Simulation summary

Crystal; Symmetry; Method; Remark; Result; measured
A15 V₃Sn; -; r²SCAN; -; energy of formation -0.15 eV/atom; formation enthalpy = -66.9 kJ/mol, or -0.173 eV/atom (cubic, 298 K)
monoclinic gallium sesquisulfide; -; vdW-DF-cx; without LO-TO splitting; top optical phonon 388 cm-1; highest zone-centre phonon = 407 cm⁻¹ (powder, Raman scattering)
Pb₃Bi(PO₄)₃; Cc; revTPSS; -; volume 15.0 Å³/atom; -
hexagonal YMO; P6₃cm; rVV10; -; "lattice constant a 6.154 Å; lattice constant c 11.580 Å"; a = 6.149, c = 11.363 Å (hexagonal, 300 K, neutron powder diffraction)
orthorhombic yttrium orthoferrite; -; revPBE+D3; -; energy of formation -2.42 eV/atom; -
Cu2O(SO4); C2/m; LDA; -; spin moment of Cu 0.40 μB; ordered moment = 0.86 μB (monoclinic dolerophanite, for Cu, 1.5 K, neutron powder diffraction)
LiF; Fm-3m; PBE; -; lattice constant a 4.067 Å; a = 4.02 Å (X-ray diffraction)
elpasolite cesium silver indium chloride; -; r²SCAN; -; cohesive energy 3.13 eV per atom; -
α-strontium metasilicate; C2/c; PBE; -; volume 15.3 Å³/atom; volume = 14.87 Å³/atom (293 K, diffraction)
zinc blende cadmium telluride; F4̄3m; AM05; -; volume 34.7 Å³/atom; volume = 34.01 Å³/atom (diffraction)
chalcopyrite MgSiP2; I-42d; HSE06+D3; -; computed least direct gap 1.86 eV; band gap = 2.34 eV (chalcopyrite, UV-vis-NIR transmittance)
chalcopyrite ZnGeP2; I-42d; r2SCAN+D3; of the electrons alone, at long wavelengths; "refractive index 3.24; birefringence 0.0371"; refractive index = 3.09 (chalcopyrite), size of the birefringence = 0.039 (single crystal, positive (ne > no))
InBr (indium(I) bromide); Cmcm; r2SCAN+rVV10; -; electronic permittivity 7.53; electronic permittivity = 6.5
lawrencite (iron(II) chloride); -; PBEsol; -; energy of formation -0.73 eV/atom; formation enthalpy = -341.8 kJ/mol (lawrencite, 298 K)
YNiSi₃; Cmmm; vdW-DF2; -; energy of formation -0.44 eV/atom; -
Cs2W3O9(TeO3); P63; vdW-DF3-opt2; -; "elastic constant C33 54.9 GPa; elastic constant C44 22.4 GPa; elastic constant C66 50.8 GPa"; -